First-principles data

When a C4MoTa4(01-13) slab (P3m1) is calculated with r2SCAN, the E_surf is 1.84 J/m2. When La3Mg7Tl4 (C2/m) is calculated with phonons alone in r2SCAN, at 300 K, the electron MFP at 300 K from r²SCAN is 5.8 nm. We ran r2SCAN on As5NdO15Rb2 (Cc) and found that its mass per unit volume is 4.12 g/cm^3 and its E_compound − E_competing phases is 38 meV per atom. We ran PBEsol on Cr2Ru (I4/mmm) and found that its magnetization M is 0.00 μB/atom. When BiSb3Se6 (P21/m) is calculated with derived from AMSET without the carriers' screening of phonons (r2SCAN's bands fitted to HSE06's, with spin-orbit coupling), and from the phonons' Boltzmann equation (r2SCAN+rVV10), the n-type zT_max at 600 K with κ_lat extrapolated from 300 K is 0.485. When AlCdSbSe (R3m) is calculated with HSE06+D3, the V/N is 27.8 Å³/atom. When Al2SiTe (I-42d) is calculated with HSE06, the phonon thermal conductivity along a at 300 K from the BTE with HSE06 force constants is 16.40 W m⁻¹ K⁻¹, the κ_L along b at 300 K (BTE, HSE06) is 16.40 W m⁻¹ K⁻¹, the component of the lattice thermal conductivity tensor along c at 300 K (DFT-HSE06, BTE) is 14.99 W m⁻¹ K⁻¹, the MFP below which phonons contribute 50% of κ_lat at 300 K (HSE06, BTE) is 191.5 nm, the isotopically pure mean κ_L at 300 K (HSE06, BTE) is 16.72 W m⁻¹ K⁻¹ and the four-phonon scattering fraction for heat-carrying phonons at 300 K (BTE, HSE06) is 8.1 %. We ran r2SCAN on As2CuGa3Te2 (P-4m2) and found that its Allen–Dynes log-average phonon frequency (0.05 holes/atom, r2SCAN) is 9.9 meV. When Ge4Ho3Pd4 (Immm) is calculated with r2SCAN, the V/N is 18.4 Å³/atom. As measured, it has a volume of 17.97 Å³/atom (diffraction). We ran Boltzmann equation in the hybrid HSE06 on La2O7Sn2 (Fd-3m) (temperature: 300) and found that its HSE06-BTE ⟨κ_l⟩ at 300 K is 6.45 W m⁻¹ K⁻¹, its smallest principal value of the HSE06 BTE lattice thermal conductivity tensor at 300 K is 6.45 W m⁻¹ K⁻¹, its lattice thermal conductivity anisotropy ratio κ_max/κ_min at 300 K (BTE, HSE06) is 1.00, its mean relative phonon linewidth at 300 K (BTE, HSE06) is 2.30 % and its proportion of lattice thermal conductivity due to interband phonon tunnelling at 300 K (Boltzmann transport, HSE06) is 7.00 %. We ran strained cells' levels (r2SCAN, without spin-orbit coupling) on ordered Mg0.5Zn0.5Te0.5Se0.5 (R3m) and found that its valence-band deformation potential is 2.8 eV. We ran the Boltzmann equation for a metal (r2SCAN, scaled by Ziman's formula, with PBEsol's spin-orbit correction) on HfZn (Pm-3m) and found that its electrical resistivity due to phonon scattering at 77 K in the Ziman approximation, using r2SCAN with any correction for spin-orbit interaction is 5.27 uOhm cm. We ran PBEsol, with HSE06's band energies on Ge2O6Zr (P-31m) (carriers: electrons) and found that its electron mobility along the highest-mobility axis (full matrix elements) is 37 cm²/Vs, its basal-plane electron mobility (tetragonal, trigonal or hexagonal crystal) is 37 cm²/Vs, its electron mobility μ_n parallel to c (tetragonal, trigonal or hexagonal symmetry) is 32 cm²/Vs, its product of the electron mobility and the 3/2 power of the relative DOS effective mass is 260 cm²/Vs, its τ_m (electrons) is 20 fs and its magnitude of the thermoelectric power α for electron doping of 10¹⁸ cm⁻³ within that model is 620 uV/K. When Li3BiS3 (R-3) (temperature: 300) is calculated with Boltzmann equation in PET-MAD, on a structure that the potential relaxed and DFT didn't, the proportion of lattice thermal conductivity due to interband phonon tunnelling at 300 K (Boltzmann transport, machine-learned interatomic potential) is 16.00 %, the MLIP-BTE ratio of four-phonon to total scattering for heat-conducting modes at T = 300 K is 9.0 %, the phonon mean free path at 50% cumulative lattice thermal conductivity at 300 K (BTE, machine-learning potential) is 20.4 nm, the 300 K lattice thermal conductivity (LTC) along a from the Peierls–Boltzmann equation using a machine-learned potential is 1.73 W m⁻¹ K⁻¹, the bb component of the lattice thermal conductivity tensor at 300 K (BTE with MLIP force constants) is 1.73 W m⁻¹ K⁻¹ and the κ_L along c at 300 K (MLIP-BTE) is 1.72 W m⁻¹ K⁻¹. We ran r2SCAN on OZn2Zr4 (C2/m) and found that its spread of the SC gap Δ(k) over the FS (r2SCAN, incl. any SOC correction) is 47 %, its clean-limit London penetration depth (r2SCAN, with any spin-orbit correction) is 73 nm, its intrinsic coherence length ξ_0 (r²SCAN, SOC-corrected where applicable) is 37 nm, its r2SCAN λ⟨ω²⟩ with spin-orbit correction where applied is 275 meV², its ω_log (r2SCAN, with any SOC correction) is 14.5 meV and its clean-limit depairing current density is 51 MA/cm². We ran PBEsol on In3N2Y7 (I4/mmm) and found that its magnetization M is 0.00 μB/atom. We ran r2SCAN+rVV10 on AlLa3O6 (Cmc21) and found that its hydrostatic charge constant (d_h) is 2.2 pC/N, its minimum principal converse piezoelectric coefficient d with the field along the polar axis is -0.6 pC/N, its highest piezoelectric charge constant in shear is 4.5 pC/N and its maximum thickness-shear electromechanical coupling coefficient k² is 0.6 %. We ran r2SCAN on C15 Zn2Zr and found that its E_form is -0.37 eV atom⁻¹. When Zn2Zr (Fd-3m) is measured, the formation enthalpy is -0.512 eV/atom (298 K). We ran HSE06 on InAsTe3 (P21/m) and found that its calculated band gap is 0.10 eV. We ran HSE06+D3 on CuP2 (P21/c) and found that its E_form is -0.18 eV atom⁻¹. In experiments on it, the formation enthalpy is -121 kJ/mol, or -0.418 eV/atom (298.15 K). We ran r2SCAN+rVV10 on Cs2MgSnTe4 (I-42m) and found that its E_form is -0.95 eV atom⁻¹. When Na4NiO4 (P-1) is calculated with r2SCAN+U, the E_compound − E_competing phases is 36 meV per atom. We ran r2SCAN on OSm3Zn (Cmcm) (remark: 4f moments left out) and found that its magnetization M is 0.00 μB/atom. We ran r2SCAN on a Co2CuGe2(10-11) slab (P-6m2) and found that its E_surf is 0.80 J/m2.